DFT results

When full-Heusler AlTaFe2 in Fm-3m is calculated with GGA-PBEsol, the mean atomic volume is 12.5 Å3/atom. When CeGa<sub>3</sub>B<sub>3</sub> in No. 160 is calculated with GGA-PBEsol, the mean atomic volume is 16.9 Å3/atom. We ran r²SCAN on YAgSTe in No. 25 (-2% equibiaxial strain in (001)) and found that its mean atomic volume is 25.4 Å3/atom. When WMoP2I2 in #26 (-1.5% equibiaxial strain in (010)) is calculated with r2SCAN+D3(BJ), the mean atomic volume is 21.9 Å3/atom. When WReS<sub>2</sub>Te<sub>2</sub> in No. 187 is calculated with optB88-vdW, the mean atomic volume is 22.6 Å3/atom. We ran SevenNet-l3i5 (machine-learned potential) on AgSnF6 in P-1 (-1.5% biaxial strain in the (001) plane) (remark: doubtful: it relaxed to a cell whose proportions differ from the given one's by over 8%) and found that its mean atomic volume is 16.1 Å3/atom. When unstrained AgSnF6 (P-1) is measured, the volume is 14.73 Å³/atom (diffraction). When CdZn<sub>3</sub>S<sub>3</sub>Se in No. 8 is calculated with LDA, the mean atomic volume is 20.6 Å3/atom. When In<sub>3</sub>P<sub>2</sub>As in No. 156 is calculated with r²SCAN, the mean atomic volume is 26.6 Å3/atom. We ran r2SCAN+D3(BJ) on Mg<sub>5</sub>ZnO<sub>6</sub> in No. 157 and found that its mean atomic volume is 11.6 Å3/atom. When Ti3Ta3C4Si2 in P3m1 (+3% biaxial strain in the (10-10) plane) is calculated with SevenNet-0 (machine-learned potential), the mean atomic volume is 13.0 Å3/atom. We ran rev-vdW-DF2 on AlB<sub>3</sub>N<sub>4</sub> in No. 44 (under 1.5 GPa) and found that its mean atomic volume is 9.7 Å3/atom. We ran LDA on FeCoPtNi in Pmmm (-2% uniaxial strain along [010]) and found that its mean atomic volume is 11.5 Å3/atom. We ran GGA-PBEsol on Ba<sub>3</sub>ZrHf<sub>2</sub>O<sub>9</sub> in No. 164 and found that its mean atomic volume is 14.5 Å3/atom. When MgZn<sub>4</sub>O<sub>5</sub> in No. 160 is calculated with SevenNet-0 (machine-learned potential), the mean atomic volume is 12.4 Å3/atom. We ran GGA-PBE on α-CsPbI<sub>3</sub> and found that its mean atomic volume is 52.4 Å3/atom. When CsPbI3 (Pnma) is measured, the volume is 47.46 Å³/atom (295 K, diffraction). When V<sub>4</sub>AlTe<sub>8</sub> in No. 216 is calculated with SevenNet-l3i5 (machine-learned potential), the mean atomic volume is 26.7 Å3/atom.